DFT results

When GeBi₃SbS₇ [P3m1] is calculated with LDA, the min. optical phonon freq. at Γ (imag. as negative) is 11.30 cm^-1.
We ran SevenNet-0 (machine-learned potential) on FeCoF₄ [Cmmm] (uniaxial strain ε = -2.4% along [010]) and found that its ΔE vs. the undeformed cell is 2.202 meV atom⁻¹ and its uniaxial stress (tension positive) is -2.394 GPa.
When SrPbTi₂O₆ [I4̄2m] (ε_biax = -1% in the (001) plane) is calculated with PBEsol, the perpendicular strain ε⊥ along the (001) normal is 0.845 %.
When Al₄Ga₃As₇ [R3m] (R3m chemical order, 29% hetero-pairs) is calculated with PBE, the atomic volume is 23.6 Å^3/atom.
We ran RPBE on HfTi4N5 [Immm] (at 16 GPa) and found that its calculated Eg is 0.00 eV.
We ran PBE+D4 on In2AlPSb2 [P3m1] and found that its min. optical phonon freq. at Γ (imag. as negative) is 31.38 cm^-1.
When LaYTe₃ [P3m1] is calculated with PBEsol, the hole conductivity effective mass (directional harmonic mean) is 0.218 m_0, the GH is 10.04 GPa, the polycrystalline Young's modulus (Hill) is 27.97 GPa, the second-order elastic constant C11 is 56.33 GPa and the second-order elastic constant C12 is 43.44 GPa.
When ordered Mg₀.₅Zn₀.₅O [P3m1] is calculated with PBEsol, the cell parameter a is 3.267 Å, the c-axis lattice parameter is 5.130 Å, the mass per unit volume is 4.261 g cm⁻³, the mean NN distance is 1.973 Å, the minimum distance from O to its nearest neighbors is 1.965 Å and the maximum first-shell bond length around oxygen is 1.989 Å.
We ran PBE on SmPd₂Ga₂ [I4/mmm] (uniaxial strain ε = -2.4% along [100]) and found that its net magnetic moment μ is 1.21 μB/atom.
When Cd₄MnSe₅ [R3m] (P = 4 GPa) is calculated with PBEsol (remark: doubtful: the average over energy may be far from the value at the Fermi level itself, and can even change the other way), the DOS near EF (about ±0.2 eV) is 0.019 states/eV per atom.
When W₂MoO₉ [Cmmm] is calculated with HSE06@PBE, the calculated lowest direct bandgap is 2.600 eV.
We ran PET-MAD-S 1.6 (machine-learned potential) on InBP₂ [P3m1] and found that its second-order elastic constant C44 is 43.15 GPa.
When HfN [P63/mmc] is calculated with PET-MAD-S 1.6 (machine-learned potential), the ΔHf is -1.55 eV/atom. Measurements on HfN (Fm-3m) find a formation enthalpy of -369.3 kJ/mol (298 K).
When ordered Ge₁.₅Si₁.₅N₄ [C2] (uniaxial strain ε = -1% along [100]) is calculated with PBEsol+D3(BJ), the conduction-band effective mass is 0.40 m_0.
When Pb2ZrSnO6 [Pmm2] is calculated with MACE-MPA-0 (machine-learned potential), the min. optical phonon freq. at Γ (imag. as negative) is -65.31 cm^-1.
When Ba₂SnPbO₆ [P4/mmm] is calculated with PBE (remark: doubtful), the DOS near EF (about ±0.2 eV) is 0.060 states/eV per atom.
When ordered LaCl₁.₅I₁.₅ [Amm2] is calculated with r2SCAN+D4, the calculated Eg is 2.25 eV.
We ran MACE-MPA-0 (machine-learned potential) on yttrium orthoaluminate (YAlO₃) [Cm] and found that its ΔHf is -3.24 eV/atom. As measured, YAlO3 (perovskite, Pnma) has a formation enthalpy of -1813.4 kJ/mol (298 K).
When Au₇Cu [C2/m] (ε_biax = +2% in the (100) plane) is calculated with PBEsol, the maximum first-shell bond length around gold is 2.988 Å and the perpendicular strain ε⊥ along the (100) normal is -2.421 %.
We ran PET-OMat-S (machine-learned potential) on GaAlAsSb [R3m] (uniaxial strain ε = +2% along [0001]) (remark: without LO-TO splitting) and found that its maximum zone-center phonon frequency (no LO-TO splitting) is 311 cm^-1.
We ran WC on Y₆ScInN₈ [C2/m] and found that its calculated Eg is 0.46 eV.
We ran PBE on Ti₄Ni₄GeSi₃ [Pm] (under +2.25% shear between [010] and [001]) and found that its DOS near EF (about ±0.4 eV) is 0.533 states/eV per atom.
We ran PBE on ordered Zr₀.₅Ti₀.₅N [P4/mmm] and found that its cell parameter a is 3.151 Å, its c-axis lattice parameter is 4.434 Å, its mass per unit volume is 6.304 g cm⁻³, its mean NN distance is 2.217 Å, its minimum distance from Ti to its nearest neighbors is 2.217 Å and its maximum first-shell bond length around titanium is 2.228 Å.
We ran PBEsol on hcp Y [P63/mmc] and found that its atomic volume is 31.4 Å^3/atom. As measured, it has a volume of 33.18 Å³/atom (diffraction).
We ran PET-OMat-S (machine-learned potential) on Ag₂Cu₂In₃Sn [Pmm2] and found that its min. optical phonon freq. at Γ (imag. as negative) is 23.74 cm^-1.
We ran WC on Pb₂HfSnO₆ [Amm2] and found that its calculated lowest direct bandgap is 2.304 eV.
When BNbO₄ [I4₁/amd] is calculated with PBEsol, the atomic volume is 8.8 Å^3/atom. Experiment gives it a volume of 8.81 Å³/atom (diffraction).
When MgLa₂O₄ [I4/mmm] is calculated with HSE06@PBE, the calculated Eg is 4.20 eV.
When hexagonal gadolinium oxide [P3̄m1] is calculated with SCAN, the largest single-site spin moment (m_max) is 6.835 μ_B.
We ran PBE on InGaPSb [P3m1] and found that its atomic volume is 28.3 Å^3/atom.
When SnGeO2S2 [Cmmm] is calculated with MACE-MPA-0 (machine-learned potential), the atomic volume is 16.3 Å^3/atom.
When SnGe₂C₃ [Imm2] (fixed SnSi₂C₃ cell) is calculated with PBE0, the calculated Eg is 2.75 eV.